DFT results

| formula | theory | E_form [eV per atom] | measured |
|---|---|---|---|
| D019 trititanium aluminide | PET-MAD-S 1.6 (machine-learned potential) | -0.3 | formation enthalpy = -100 kJ/mol |